DFT results

- monoclinic CuBe3 [C2/m], neutral Be vacancy (site 2 of 3), supercell size: 24 atoms: LAK D(E) averaged from about 0.4 eV below to about 0.4 eV above EF 0.166 states/eV per atom
- Mg2Sn2As3 [R3m], (11-20) surface, 10.1 Å film: PBE specific surface energy 0.34 J/m2
- monoclinic SnGeBi4Te8 [C2/m]: vdW-DF-C09 (remark: doubtful: it includes the strain energy of another functional's geometry) formation energy from the elements -0.23 eV atom⁻¹
- 4H-Ge [P63/mmc]: r²SCAN length of lattice vector a 4.004 Å, length of lattice vector c 13.14 Å [experimental value: a = 3.99, c = 13.107 Å (4-layer polytype, powder X-ray diffraction refinement)]